Simulation summary

## Mn2V3O8 (space group C2/m)
r²SCAN results
a-axis length: 10.55 Å
b: 5.814 Å
unit-cell parameter c: 4.834 Å

## epsilon-FeSi-type NiSi
r²SCAN results
a-axis length: 4.465 Å
D_calc: 6.476 g/cm³
average nearest-neighbor distance ⟨d_NN⟩: 2.334 Å
shortest interatomic distance: 2.334 Å
experimental value: NiSi (orthorhombic, Pnma): density 5.97 g/cm³ (calculated from X-ray lattice constants)

## Pt3Se4 (space group I41/amd), Sb_Pt (6-fold site), 1 in 12
GGA-PBEsol results
a-axis length: 7.457 Å
unit-cell parameter c: 10.56 Å
⟨d_NN⟩ (dopant site, 6-fold coordination): 2.702 Å
ΔV_atom/V_atom: 2.396 %

## Ta2Co (space group I4/mcm)
r²SCAN results
a-axis length: 6.080 Å
unit-cell parameter c: 4.965 Å
experimental value: a = 6.116, c = 4.969 Å (diffraction)

## Zn7S4Se3 (space group Cm)
HSE results
a-axis length: 17.08 Å
b: 3.920 Å
unit-cell parameter c: 9.595 Å

## MgP2 (space group P43212), Li substituting for Mg, 1 in 16
r²SCAN results
a-axis length: 5.293 Å
unit-cell parameter c: 19.69 Å
⟨d_NN⟩ (dopant site, 4-fold coordination): 2.557 Å
ΔV_atom/V_atom: -0.346 %

## YTi2Pd9 (space group P4/mmm)
r²SCAN results
a-axis length: 3.962 Å
unit-cell parameter c: 11.87 Å

## MgZnO2 (space group Pmma)
HSE results
a-axis length: 8.473 Å
b: 3.002 Å
unit-cell parameter c: 5.988 Å
D_calc: 5.307 g/cm³
average nearest-neighbor distance ⟨d_NN⟩: 2.106 Å
shortest interatomic distance: 2.098 Å

## YNiP2 (space group I-4m2), Te_P, 1 in 18
r²SCAN results
a-axis length: 3.833 Å
unit-cell parameter c: 9.210 Å
⟨d_NN⟩ (dopant site, 3-fold coordination): 2.490 Å
ΔV_atom/V_atom: 2.105 %

## TaNb10 (space group C2/m)
r²SCAN results
a-axis length: 16.86 Å
b: 3.292 Å
unit-cell parameter c: 7.417 Å
D_calc: 9.302 g/cm³
average nearest-neighbor distance ⟨d_NN⟩: 2.848 Å
lattice parameter β (conventional cell): 105.7 °

## Sr2P2O7 (space group C2/m), Sn_P, 16.7% Sn
r²SCAN results
a-axis length: 7.092 Å
b: 9.909 Å
unit-cell parameter c: 4.795 Å
⟨d_NN⟩ (dopant site, 4-fold coordination): 1.959 Å
ΔV_atom/V_atom: 2.348 %

## Hf3PtS8, freestanding sheet
HSE results
a-axis length: 3.621 Å
b: 12.25 Å
height difference Δz between the highest and lowest atoms: 3.002 Å

## ε-In2S3, Nb_In, 1 in 12
r²SCAN results
a-axis length: 6.598 Å
⟨d_NN⟩ (dopant site, 6-fold coordination): 2.536 Å
ΔV_atom/V_atom: -0.499 %

## La4RuSn (space group C2/c)
r²SCAN results
remark: doubtful: the cell's symmetry or starting geometry may have kept it from a lower structure
a-axis length: 9.104 Å
b: 14.57 Å
unit-cell parameter c: 6.389 Å

## Ti5Pt5Ge3Si2 (space group R3m)
r²SCAN results
a-axis length: 4.181 Å
unit-cell parameter c: 51.26 Å

## Au2Bi3 (space group P63/mmc)
r²SCAN results
a-axis length: 4.838 Å
unit-cell parameter c: 13.54 Å